DFT results

Q: What does LC-ωPBE give for Mg2GeSe4 in Fd-3m (+1.5% biaxial strain in the (001) plane) (remark: doubtful: the cell may not be fully relaxed)?
A: The volume is 22.3 Å³ per atom.

Task: estimate the hybrid DFT (HSE06) result for B2 CoGa ((111)-plane biaxial strain: -1.5%).
Answer: volume 11.2 Å³ per atom
Experimentally, unstrained CoGa (Pm-3m) has a volume of 11.92 Å³/atom (diffraction).